Simulation summary

Task: estimate the GGA-PBEsol result for zinc-blende Si₀.₅Ge₀.₅.
Answer: volume 21 Å³ per atom

Q: What does HSE give for Zn₂HgSnS₄ [I4̄2m] ((001)-plane biaxial strain: -1%)?
A: The volume is 24 Å³ per atom.

Task: estimate the r²SCAN result for ordered Sn₁.₅Si₁.₅N₄ [R3].
Answer: volume 12 Å³ per atom

Task: estimate the WC result for TaRh [P4/nmm] (remark: doubtful: it includes the strain energy of another functional's geometry).
Answer: formation energy -0.4 eV per atom

Q: What does rVV10 give for C₆H₈N₂O₄ [P2₁/c]?
A: The calculated band gap is 3.0 eV.

Task: estimate the r²SCAN+D3(BJ) result for LuSe₅ [Cmcm] (at 1.5 gigapascals).
Answer: volume 25 Å³ per atom

Q: What does GGA-PBEsol give for Cu₂EuBaSe₂F₂ [P4mm] ((001)-plane biaxial strain: +2%)?
A: The volume is 19 Å³ per atom.

Task: estimate the evGW@r²SCAN result for Ti₃Sr₂O₈ [C2/m].
Answer: calculated smallest direct gap 5.992 eV

Task: estimate the GGA-PBEsol result for W₄Nb₅ [I4/mmm] ((001)-plane biaxial strain: -1.5%).
Answer: volume 16 Å³ per atom

Task: estimate the MACE-MPA-0 (machine-learned potential) result for V₃Ni₂Pt₃Co [Imm2].
Answer: volume 14 Å³ per atom

Task: estimate the HLE17 result for SnS₂ [R3̄m].
Answer: calculated band gap 1.7 eV
In the lab, SnS2 (2H polytype, hexagonal layered, P-3m1) shows a band gap of 2.48 eV (single crystal, 0 K, FTIR optical absorption).

Q: What does PET-OMat-S (machine-learned potential) give for OsTa₄ [I4/m]?
A: The formation energy is -0.2 eV per atom.

Q: What does HSE give for Hg₃ZnMg₂Sr₂Si₄ [Cm]?
A: The volume is 22 Å³ per atom.

Q: What does GGA-PBEsol give for Pb₂ZrCaO₆ [F4̄3m] (remark: without LO-TO splitting)?
A: The highest zone-center phonon frequency is 808 cm⁻¹.

Q: What does DFT-LDA give for SiO2 [I41/amd] (remark: doubtful: it includes the strain energy of another functional's geometry)?
A: The formation energy is -3.1 eV per atom.
Measurements on SiO2 (phase not stated) find a formation enthalpy of -910.9 kJ/mol, or -3.147 eV/atom (298.15 K, solid).

Task: estimate the PBE0 result for HgPtF₆ [R3̄] (in the unit cell of NiHgF₆).
Answer: calculated smallest direct gap 4.709 eV

Q: What does GGA-PBEsol give for GaMn₂WB₄ [Pmmm]?
A: The volume is 9 Å³ per atom.

Task: estimate the r²SCAN result for HfSb [Fm-3m].
Answer: calculated band gap 0.0 eV

Task: estimate the mBEEF result for CuPd₂Ni₃ [P3̄m1] (at 3 gigapascals).
Answer: density of states within about 0.2 eV of the Fermi level 0.477 states/eV per atom, spin polarisation near the Fermi level -38.65 % and largest spin moment on one atom 1.092 μB

Task: estimate the HSE result for Pb2BeCd3Se6 [P3m1].
Answer: formation energy -0.6 eV per atom

Task: estimate the GGA-PBEsol result for AlWMo₄ [C2/m] ((001) in-plane biaxial strain of +2%, no out-of-plane cell relaxation).
Answer: density of states within about 0.2 eV of the Fermi level 0.597 states/eV per atom, energy relative to the unstrained cell 21.28 meV/atom and mean in-plane stress, positive in tension 10.62 GPa

Task: estimate the r²SCAN result for Y₃GeN [Pm3̄m].
Answer: density of states within about 0.2 eV of the Fermi level 0.542 states/eV per atom

Q: What does GGA-PBEsol give for K₄Na₂AsBi [P6̄m2] (remark: without LO-TO splitting)?
A: The highest zone-center phonon frequency is 167 cm⁻¹.

Task: estimate the r²SCAN+D3(BJ) result for POBr₃ [Aem2].
Answer: formation energy -1.0 eV per atom
When POBr3 (Pnma) is measured, the formation enthalpy is -458.1 kJ/mol (298 K).